First-principles data

Formula & Symmetry & Case & experiment & Method & Remark & Result \\
\hline
MgCo & P4/mmm, #123 & - & MgCo (Fd-3m): volume = 15.57 Å³/atom (diffraction) & PBEsol & - & volume 13.7 Å³/atom \\
Zr$_5$TiN$_6$ & P$\bar{3}$m1, #164 & - & - & PET-OMAD-S (machine-learned potential) & - & shear modulus (Hill average) 135.8 GPa; Young's modulus (Hill average) 343.8 GPa; elastic constant C11 411.7 GPa; elastic constant C12 135.5 GPa; elastic constant C13 183.8 GPa; elastic constant C33 369.6 GPa \\
rocksalt zinc(II) selenide & - & (001) plane strained biaxially by +1% & - & PET-OMat-S (machine-learned potential) & - & energy relative to the unstrained cell 1.464 meV/atom; mean in-plane stress, positive in tension 1.221 GPa \\
lithium orthoniobate & I4/mmm, #139 & P = 3 GPa & - & rev-vdW-DF2 & doubtful: the run may have ended in a false, metastable or unconverged electronic or spin state & computed band gap 0.00 eV \\
Ba$_2$AlAsO$_6$ & Fm$\bar{3}$m, #225 & - & - & QSGW & - & computed smallest direct gap 3.671 eV \\
TiSi2C3 & P3m1 & - & - & RPA@PBEsol & doubtful: it includes the strain energy of another functional's geometry & formation energy -0.17 eV/atom \\
Rb$_2$H$_4$SeSI$_2$ & Pmm2, #25 & - & - & PBEsol & - & volume 31.4 Å³/atom \\
Cd3HgZn2Te6 & Cm & +3% biaxial strain in the (100) plane & - & HISS & - & computed smallest direct gap 1.512 eV; energy relative to the unstrained cell 9.146 meV/atom; mean in-plane stress, positive in tension 1.466 GPa \\
WTi$_3$SSe$_7$ & P3m1, #156 & - & - & HSE06+D3(BJ) & doubtful: it includes the strain energy of another functional's geometry & formation energy -1.03 eV/atom \\
In5Al3As8 & R3m & - & - & r2SCAN & - & volume 26.3 Å³/atom \\
YSc2Al2N5 & I4/mmm & - & - & SOGGA11 & - & computed smallest direct gap 0.254 eV \\
Hg$_4$CdSeTe$_4$ & R3m, #160 & - & - & PET-OMAD-S (machine-learned potential) & - & formation energy -0.19 eV/atom \\
GaBP$_2$ & P3m1, #156 & -1% strain applied along the [1$\bar{1}$00] axis & - & LDA & - & computed smallest direct gap 1.000 eV \\
Na2TlNbO4 & I-42m & -3% biaxial strain in the (001) plane & - & AM05 & - & volume 17.4 Å³/atom \\
In$_2$AlSb$_3$ & P3m1, #156 & at the lattice parameters of In$_2$GaSb$_3$ & - & SG4 & - & computed smallest direct gap 0.197 eV \\
Ru$_2$Ir$_3$Ag & P4/mmm, #123 & - & - & r2SCAN-L & - & computed band gap 0.00 eV \\
BaLaScHfO$_6$ & R3, #146 & - & - & r2SCAN & - & density 6.517 g/cm³; mean distance to the nearest neighbour 2.153 Å; lattice constant a 5.706 Å; lattice constant c 16.15 Å; mean distance from La to its 6 nearest neighbours 2.440 Å; mean distance from Sc to its 6 nearest neighbours 2.142 Å \\
La$_2$Sc$_3$P$_4$As & Imm2, #44 & +2.4% equibiaxial strain in (010), other strain components zero & - & AM05 & - & density of states within about 0.2 eV of the Fermi level 0.122 states/eV per atom \\
CaMgTl$_2$Br$_5$Cl & P1, #1 & - & - & MACE-MPA-0 (machine-learned potential) & - & highest zone-centre vibration of the computed cell 238.3 cm⁻¹; energy of mixing from CaMgTl2Cl6 and CaMgTl2Br6 in the R-3 structure -0.638 meV/atom \\
TiNi$_2$Cu & I$\bar{4}$m2, #119 & - & - & PBEsol & - & formation energy -0.37 eV/atom \\
CuHg$_2$BS$_4$ & I$\bar{4}$, #82 & - & - & PBEsol & - & formation energy -0.28 eV/atom \\
Hf$_5$Pt$_3$ & P$\bar{4}$m2, #115 & +3% strain applied along the [001] axis & - & PET-MAD-S 1.6 (machine-learned potential) & without LO-TO splitting & highest zone-center phonon 228 cm-1 \\
Tl$_2$BaCd$_2$O$_4$ & C2/m, #12 & - & - & PBEsol & without LO-TO splitting & highest zone-center phonon 491 cm-1 \\
PdNi$_3$Si$_2$ & P4mm, #99 & - & - & PBEsol & - & density of states within about 0.2 eV of the Fermi level 0.156 states/eV per atom; shear modulus (Hill average) 66.17 GPa; Young's modulus (Hill average) 179.4 GPa; elastic constant C11 252.0 GPa; elastic constant C12 193.0 GPa; elastic constant C13 152.3 GPa \\
PdPtSn$_2$S$_8$ & P$\bar{1}$, #2 & +3.6% equibiaxial strain in (100), other strain components zero & - & HSE06+D3(BJ) & without LO-TO splitting & highest zone-center phonon 344 cm-1 \\
KLuSe$_2$ & P$\bar{3}$m1, #164 & (10$\bar{1}$0) plane strained biaxially by +1% & - & RS-DDH & - & computed band gap 3.32 eV \\
Mg$_2$Nb$_2$O$_7$ & C2/m, #12 & - & - & PBEsol & - & hole mass (harmonic mean over directions) 1.527 m_e; shear modulus (Hill average) 33.43 GPa; Young's modulus (Hill average) 91.00 GPa; Poisson's ratio (Hill average) 0.361; longitudinal speed of sound in a polycrystal 6.284 km/s \\
Na2Mg2PSb & P4mm & - & - & evGW0@r2SCAN & - & computed band gap 1.93 eV \\
Sb4O2S2TeSe & Cm & +2% uniaxial strain along [010], other dimensions held & - & DD-RSH-CAM & - & computed band gap 1.46 eV \\
MgScZr & P3m1, #156 & - & - & optPBE-vdW & - & formation energy 0.01 eV/atom \\
HfSi$_2$GeO$_8$ & Cmm2, #35 & - & - & PET-OMat-S (machine-learned potential) & - & bulk modulus 227 GPa \\
Mg4ZnCd3Hg4 & P-43m & on the lattice of Mg4ZnCd3In4 & - & PET-OMAD-S (machine-learned potential) & without LO-TO splitting & highest zone-center phonon 200 cm-1 \\